Task: estimate the r2SCAN meta-GGA result for Ba2La3P3H4 in I4/mmm.
Answer: formation energy with respect to competing phases 30 meV/atom

Task: estimate the r2SCAN meta-GGA result for trigonal LiMgHfH5 in P3m1, #156.
Answer: ħω_p (minimum over directions) 0.37 eV, maximum plasma frequency over all directions 4.44 eV, Fermi velocity (RMS average) 7.44 10⁵ m/s, ρλ product 27.8 10⁻¹⁶ Ω m², ρλ along the best axis 18.6 10⁻¹⁶ Ω m² and spin polarization of the current (negative for minority spin) 0.0 %

Task: estimate the r²SCAN+rVV10 result for rhombohedral Be2P2Se6 in R-3, #148.
Answer: m*_DOS,e 2.47 m₀, smallest principal value of the conduction-band effective mass tensor 0.32 m₀, energy of the next band above the CBM at the same k-point, relative to the CBM 0.34 eV, DOS effective mass m_d* for holes 2.85 m₀, hole effective mass in the lightest direction 0.38 m₀ and energy separation to the next band at the valence band maximum 0.81 eV

Q: What does r2SCAN meta-GGA give for tetragonal LaCoSi3 in I4mm, #107?
A: The phonon-limited resistivity at 300 K along the most conductive direction (r2SCAN) is 26.31 μΩ cm.

Q: What does r2SCAN meta-GGA give for orthorhombic ordered Li2Ge0.5Si0.5 in Amm2, #38?
A: The net magnetic moment μ is 0.00 μ_B/atom.

Task: estimate the r2SCAN meta-GGA result for monoclinic K2TaO3(OH) in Cm, #8.
Answer: enthalpy of formation -2.37 eV atom⁻¹

Q: What does r2SCAN meta-GGA give for orthorhombic Sr2CaP2 in Cmc21, #36?
A: The net magnetic moment μ is 0.00 μ_B/atom.

Task: estimate the r²SCAN+rVV10 result for tetragonal CuFeS2 in I-42d, #122.
Answer: average volume per atom 17.8 Å³ per atom
Experimentally, CuFeS2 (I-42d) has a volume of 18.22 Å³/atom (diffraction).

Task: estimate the HSE06 hybrid DFT result for Bi2GeTe4 in P-3m1.
Answer: calculated minimum direct energy gap 1.36 eV
As measured, Bi2GeTe4 (R-3m) has a band gap of 0.18 eV.

Q: What does phonons alone in PBEsol, at 300 K give for rhombohedral Li3Cu2P2 in R-3m, #166?
A: The electronic mean free path ℓ at T = 300 K is 14.6 nm.

Task: estimate the HSE06 hybrid DFT result for tetragonal ZnTiN2 in P-4m2, #115.
Answer: calculated E_gap 2.68 eV

Q: What does r²SCAN, for one domain at 0 K give for orthorhombic La3AlO6 in Cmc21, #36?
A: The magnitude of d_33 along [001] is 1.0 pC/N.

Q: What does r²SCAN, for the best-conducting or the mean polarisation give for rhombohedral Sc2SnP in R-3m, #166 (remark: above a zero of ε1 at 0.74 eV that is too damped to count)?
A: The first plasmon energy E_p (best-conducting or mean polarisation) is 15.89 eV.

Q: What does r2SCAN meta-GGA give for orthorhombic ordered Ge0.75Si0.25O2 in Cmmm, #65?
A: The electron band mass is 0.33 m₀.

Task: estimate the r²SCAN+rVV10 result for BaAlSiH in P3m1.
Answer: net magnetic moment μ 0.00 μ_B/atom

Task: estimate the r²SCAN+rVV10 result for orthorhombic K2SnO2 in Pbcn, #60.
Answer: enthalpy of formation -1.58 eV atom⁻¹

Q: What does G₀W₀@r²SCAN (with r²SCAN's spin-orbit coupling added) give for tetragonal BeGa2Se4 in I-42m, #121?
A: The calculated G0W0+SOC direct band gap is 2.68 eV and the calculated G0W0+SOC direct–fundamental gap difference is 0.00 eV.

Task: estimate the a thermal average over PBEsol's bands (fitted to HSE06's, with spin-orbit coupling) result for SbSeI in P3m1 (carriers: electrons).
Answer: HSE06 conductivity effective mass of electrons 0.509 m₀

Q: What does HSE06 hybrid DFT give for ZrNiGe in Pnma?
A: The average volume per atom is 15.5 Å³ per atom.

Task: estimate the rev-vdW-DF2 result for tetragonal PbO in P4/nmm, #129.
Answer: calculated density 8.95 g/cm3 and formation energy with respect to competing phases -192 meV/atom
Experiment gives PbO (P4/nmm) a density of 9.3 g/cm³ (litharge (tetragonal)).

Q: What does r2SCAN meta-GGA give for rhombohedral AgVO3 in R3c, #161?
A: The calculated density is 6.14 g/cm3, the formation energy with respect to competing phases is 93 meV/atom and the E_coh is 4.97 eV atom⁻¹.
When AgVO3 (orthorhombic) is measured, the density is 5200 kg/m³.

Task: estimate the r2SCAN meta-GGA result for hexagonal SrPd5 in P6/mmm, #191.
Answer: average volume per atom 18.7 Å³ per atom
When it is measured, the volume is 18.66 Å³/atom (diffraction).

Task: estimate the r²SCAN+rVV10, at 0 K, by one route result for orthorhombic KOH in Cmc21, #36.
Answer: P_sp 15.4 μC/cm2

Task: estimate the r2SCAN meta-GGA result for monoclinic Ni5O3(OH)4 in C2, #5.
Answer: net magnetic moment μ 0.00 μ_B/atom

Task: estimate the r2SCAN meta-GGA result for rhombohedral BaCO3 in R3m, #160.
Answer: highest Γ-point phonon frequency without LO–TO splitting 1413 cm-1, Raman shift of the strongest line from 120 to 400 cm⁻¹ 199 cm-1, scattering efficiency S of the strongest band at Raman shifts from 120 to 400 cm⁻¹ 81.2 10⁻⁹ per cm and steradian, total Raman scattering efficiency in the 120–400 cm⁻¹ range (excluding LO modes) 111.2 10⁻⁹ per cm and steradian and fraction of the full spectrum's integrated Raman intensity due to the strongest line from 120 to 400 cm⁻¹ 51 %
When BaCO3 (Pnma) is measured, the highest zone-centre phonon is 1520 cm⁻¹ (unpolarised Raman).

Q: What does r²SCAN, for the best-conducting or the mean polarisation give for rhombohedral NaSn2As2 in R-3m, #166?
A: The threshold energy for interband transitions to give ε″ = 1 (most conductive or averaged polarisation) is 0.79 eV and the first plasmon energy E_p (best-conducting or mean polarisation) is 0.63 eV.

Q: What does linear response in PBEsol give for tetragonal Ti2TaAu in P4/mmm, #123?
A: The λ is 0.56.

Q: What does r2SCAN meta-GGA give for tetragonal Sr2TiTaO6 in I4/m, #87?
A: The calculated density is 6.63 g/cm3, the formation energy with respect to competing phases is -20 meV/atom, the E_coh is 6.67 eV atom⁻¹ and the density of states at the Fermi energy is 0.23 per eV per atom.

Q: What does r2SCAN meta-GGA give for 2H-WSeS?
A: The average volume per atom is 20.3 Å³ per atom.

Q: What does DD-r²SCANH with spin-orbit coupling give for tetragonal BaHI in P4/nmm, #129?
A: The DD-r²SCANH E_g(min. direct) − E_g(fundamental) is 0.00 eV.

Task: estimate the r2SCAN meta-GGA result for tetragonal MoTcRh2 in I-4m2, #119.
Answer: calculated density 11.66 g/cm3, E_coh 5.78 eV atom⁻¹ and density of states at the Fermi energy 0.992 per eV per atom

Q: What does r2SCAN meta-GGA give for orthorhombic Ca3PbN in Pnma, #62?
A: The average volume per atom is 24.6 Å³ per atom.